DFT results

* Ba2Sr2MoRuO8 (Amm2), -1% biaxial strain in the (001) plane: PBE cell volume per atom 15 Å3/atom
* SiC (P6_3/mmc, no. 194), at a pressure of 4 GPa: GFN1-xTB (tight binding) cell volume per atom 14 Å3/atom; vs observed: SiC (R3m) at ambient pressure: volume 10.35 Å³/atom (diffraction)